crystal & symmetry & functional & volume per atom [Å3/atom] & expt. \\
\hline
strontium carbide & P2/c & r²SCAN & 17.1 & SrC2 (I4/mmm): volume 19.09 Å³/atom (diffraction) \\